Simulation summary

W, (111) slab, about 7 Å thick by DFT (LDA) => electron work function 4.56 eV
BiSbSe3, 2D sheet by DFT-PBE => electron affinity χ 5.01 eV
Sc2AlN3 (space group Immm), neutral N vacancy (site 2 of 2), 30-atom cell by DFT-PBE => mean radial displacement of the defect's first coordination shell (positive outward) 0.071 Å, greatest distance moved by any host atom 0.129 Å
BaSrBiCl (space group P4/mmm), (110) surface, 13.2 Å film by DFT-HSE06 => calculated smallest direct gap 0.838 eV
Sr5SbP2O12 (space group P2/m, No. 10) by DFT-PBEsol => E_form -2.52 eV/atom
BaCu2As2 (space group I4/mmm, No. 139) by DFT-PBE (remark: doubtful: it includes the strain energy of another functional's geometry) => E_form -0.50 eV/atom
zinc-blende AlN, (110) surface, 9.3 Å film by HSE06@PBE => IP 6.64 eV; vs expt.: AlN (P63mc): ionisation energy 9.5 eV (air-exposed epitaxial film, unchanged after sputter and anneal, synchrotron ARUPS)
brookite TiO2 (space group Pbca), (010) surface, 4.6 Å film by DFT-PBE => electron affinity χ 4.80 eV; vs expt.: TiO2 (rutile, P42/mnm): electron affinity 3.9 eV (approximate)
KTl2Bi (space group Fm-3m) by PBE+D3 (remark: doubtful) => mean density of states in a window of roughly ±0.2 eV centred on EF 0.140 states/eV per atom
Sc2Pt3Si2 (space group Pbam, No. 55), (010) surface, 8.7 Å film by DFT-PBE => electron work function 3.42 eV
Hg3Al2S6 (space group R3, No. 146), Sn_Al (site 1 of 2), 1 in 6 by DFT-r2SCAN => M_tot per cell 1 μ_B, largest atomic spin magnetic moment 0.187 μ_B
ordered Sn0.375Si0.375Ge0.25 (space group P1, No. 1) by optB86b-vdW (remark: doubtful: it includes the strain energy of another functional's geometry) => E_form 0.23 eV/atom
WSTe (space group P-3m1, No. 164), I_Te, under -2.25% of biaxial strain in the (0001) plane (on the ordered crystal's own axes), 1 in 8 by DFT (LDA) => calculated HOMO-LUMO energy gap ΔEHL 0.000 eV
NaSb (space group P21/c), (001) surface, 11.0 Å film by DFT-PBEsol => electron affinity χ 2.67 eV
cubic ZnS by LAK => calculated band gap 3.32 eV; vs expt.: band gap 3.6 eV (sphalerite)
C49 ZrSi2, (001) surface, 3.7 Å film by DFT-PBE (remark: doubtful) => mean density of states in a window of roughly ±0.2 eV centred on EF 0.577 states/eV per atom
elpasolite Rb2NaCoF6, (110) surface, 6.1 Å film by revPBE (remark: doubtful: the cell isn't fully relaxed) => magnetic moment 0.40 μB/atom
InGaO3 (space group Cm, No. 8), neutral Cu_i, 30-atom cell by DFT-PBEsol => greatest distance moved by any host atom 1.736 Å
PtTe (space group R-3m, No. 166) by PBE+D3(BJ) => a 3.968 Å, c lattice constant 19.65 Å; vs expt.: a = 3.958, c = 19.819 Å (295 K, powder X-ray diffraction)
ordered Sn2.5Ge0.5C2 (space group R3m, No. 160), (11-20) surface, 3.7 Å film by DFT-r2SCAN => average nearest-neighbor distance 2.114 Å, height difference between the highest and lowest nuclei in the film 3.433 Å, closest atom–atom distance 2.048 Å
Bi2STe2, 2D sheet by DFT-PBEsol => electron affinity χ 4.55 eV
TiSiC2 (space group P3m1, No. 156), Ta_Ti (site 1 of 2), 1 in 8 by DFT-r2SCAN => M_tot per cell 1 μ_B, largest atomic spin magnetic moment 0.102 μ_B
ReRu3 (space group P63/mmc, No. 194), (0001) surface, 8.6 Å film by DFT-PBEsol => calculated band gap 0.00 eV
Bi3SbTe6, 2D sheet by DFT-PBE => calculated band gap 0.88 eV
LuN (space group Fm-3m, No. 225), (001) surface, 9.4 Å film by TPSS (remark: doubtful: it includes the strain energy of another functional's geometry) => γ_surf 1.23 J m-2
wurtzite CuCl (space group P63mc, No. 186), (10-10) surface, 13.2 Å film by DFT-PBE => average nearest-neighbor distance 2.294 Å, height difference between the highest and lowest nuclei in the film 11.28 Å, closest atom–atom distance 2.269 Å
ZrTiN (space group Cmmm, No. 65), (010) surface, 7.7 Å film by DFT-PBE => average nearest-neighbor distance 2.139 Å, height difference between the highest and lowest nuclei in the film 6.645 Å, closest atom–atom distance 2.100 Å
MgCd3Hg2Zn2Te8 (space group C2, No. 5) by DFT-PBE => E_form -0.43 eV/atom
Sn2Ge2TeSe3, sheet by DFT-PBEsol => average nearest-neighbor distance 2.638 Å, thickness between the outermost atoms 2.885 Å, a 8.235 Å, b lattice parameter 8.822 Å, average nearest-neighbor distance around Se (CN = 3) 2.693 Å, average nearest-neighbor distance around Te (CN = 3) 2.888 Å
PtNiSi (space group F-43m, No. 216), (110) surface, 5.8 Å film by DFT (LDA) (remark: doubtful) => mean density of states in a window of roughly ±0.2 eV centred on EF 0.264 states/eV per atom
LiCdSn (space group P63/mmc, No. 194), (11-20) surface, 9.6 Å film by DFT-PBEsol => γ_surf 0.52 J m-2
ordered Ge1.5Si1.5C (space group R3m, No. 160) by GFN1-xTB (tight binding) => mean density of states in a window of roughly ±0.4 eV centred on EF 0.087 states/eV per atom